Q: What does MACE-MPA-0 (machine-learned potential) give for K3CdH5 [I4/mcm]?
A: The atomic volume is 19.3 Å³ per atom.

Task: estimate the DFT (LDA) result for trigonal Nb$_3$Se$_2$Te$_4$ [P3m1, no. 156] (at 4 GPa).
Answer: atomic volume 22.3 Å³ per atom

Q: What does Stillinger-Weber (force field) give for rhombohedral Cd$_2$Zn$_5$S$_7$ [R3m, no. 160]?
A: The atomic volume is 21.1 Å³ per atom.

Q: What does MACE-MPA-0+D3(BJ) (machine-learned potential) give for rhombohedral CaMgAsCl [R$\bar{3}$m, no. 166]?
A: The atomic volume is 24.5 Å³ per atom.

Task: estimate the GAM result for orthorhombic CdHg$_3$STe$_3$ [Amm2, no. 38] (+0.8% biaxial strain in the (001) plane).
Answer: atomic volume 36.4 Å³ per atom

Task: estimate the DFT-PBEsol result for orthorhombic Al$_6$NP$_5$ [Pmm2, no. 25].
Answer: atomic volume 18.4 Å³ per atom

Q: What does optPBE-vdW give for orthorhombic SrCaRh$_4$Sn$_4$ [Cmmm, no. 65]?
A: The atomic volume is 22.8 Å³ per atom.

Task: estimate the DFT-r2SCAN result for tetragonal PtAu$_4$ [I4/m, no. 87].
Answer: atomic volume 17.0 Å³ per atom

In the lab, BaNb2O6 (P21/c) shows a volume of 13.86 Å³/atom (diffraction).
Q: What does DFT-r2SCAN give for monoclinic barium metaniobate [C2/m, no. 12]?
A: The atomic volume is 15.7 Å³ per atom.

Task: estimate the PET-OMAD-S (machine-learned potential) result for monoclinic Cu$_2$Ag$_2$In [Cm, no. 8] (remark: doubtful: it relaxed to a cell whose proportions differ from the given one's by over 8%).
Answer: atomic volume 15.4 Å³ per atom

Q: What does r²SCAN+D3(BJ) give for orthorhombic ScSeCl [Pmmn, no. 59]?
A: The atomic volume is 24.6 Å³ per atom.

Task: estimate the MACE-MPA-0+D3(BJ) (machine-learned potential) result for tetragonal magnesium scandium selenide [I$\bar{4}$2m, no. 121].
Answer: atomic volume 27.8 Å³ per atom